Calculations on Mn₄Ni₅ in I4/mmm, No. 139 ((001) in-plane biaxial strain of +1.5%) with DFT (PBEsol) (remark: not the ground state) yield an average volume per atom of 11.3 Å3/atom.
Calculations on Ta4ZnSnC2 in P-6m2 with DFT (PBEsol) yield an average volume per atom of 14.7 Å3/atom.
Calculations on cadmium gallium telluride (CdGa₂Te₄) in P4̄2m, No. 111 (in the unit cell of MgGa₂Te₄) with DFT (PBEsol) yield a photon energy at which the absorption coefficient reaches 10 μm⁻¹ of 1.731 eV, a reflectance (589 nm) of 36.72 %, a refractive index at a wavelength of 589 nm of 3.854, an optical constant k at λ = 589 nm of 0.895, a refractive index at a wavelength of 193 nm of 1.217 and an optical constant k at λ = 193 nm of 2.239. When unstrained CdGa2Te4 (I-4) is measured, the refractive index is 3 (spectroscopic ellipsometry).
Calculations on rhombohedral LaNiO₃ ((0001) in-plane biaxial strain of +1.5%) with r2SCAN+SOC yield a density of states within about 0.2 eV of the Fermi energy of 0.318 states/eV per atom, a strain energy Es of 4.948 meV per atom and an average in-plane stress (σxx + σyy)/2 (tensile > 0) of 4.701 GPa.
Calculations on NbVRu3Ge2 in R3m with DFT-LDA (remark: doubtful: it includes the strain energy of another functional's geometry) yield an E_f of -0.38 eV per atom.
With HSE06+D3(BJ), we obtain for Cu₄HfZrSe₆ in Pm, No. 6 (under uniaxial strain of +1.6% in the [010] direction) a calculated lowest direct band-gap energy E_dir of 1.271 eV.
Calculations on GeMoSe₃Te in Pm, No. 6 with r2SCAN+rVV10 yield an E_f of -0.18 eV per atom.
Calculations on W₄PtGaS₈ in F4̄3m, No. 216 with r2SCAN meta-GGA yield an average volume per atom of 18.2 Å3/atom.
With DFT (PBEsol), we obtain for cubic ZrCuF₆ in Fm3̄m, No. 225 a calculated VBM–CBM gap of 0.00 eV.
With PET-OMat-S (machine-learned potential), we obtain for Ru₅Al₆ in Immm, No. 71 (remark: without LO-TO splitting) a top zone-centre optical mode of 349 cm^-1.
With HSE06 hybrid DFT, we obtain for Al₆P₂AsSb₃ in P3m1, No. 156 a me* of 0.25 m0.
With r2SCAN meta-GGA, we obtain for Al₄SiC₄ in P6₃mc, No. 186 ((0001) in-plane biaxial strain of -1%) a calculated VBM–CBM gap of 1.44 eV. In experiments on unstrained Al4SiC4 (hexagonal wurtzite-type Al4SiC4, P63mc), the band gap is 2.5 eV (phase modulated spectroscopic ellipsometry).
Calculations on MgAl₂GeO₆ in P3̄m1, No. 164 ((0001)-plane biaxial strain: -2.4%, cell clamped out of plane) with r2SCAN+D3(BJ) yield a calculated lowest direct band-gap energy E_dir of 1.017 eV.
Calculations on GeSi13 in Cm with GLLB-SC yield a direction-averaged hole mass mh (harmonic mean) of 0.231 m0.
Calculations on AuInSnTe4 in I-4 with HSE06 hybrid DFT yield an average volume per atom of 34.4 Å3/atom.
Calculations on Mn₂FeInN in P4/mmm, No. 123 with HLE17 yield a density of states within about 0.2 eV of the Fermi energy of 0.474 states/eV per atom, a spin polarisation in the vicinity of the Fermi level of -60.56 % and a largest on-site spin moment of 3.297 μB.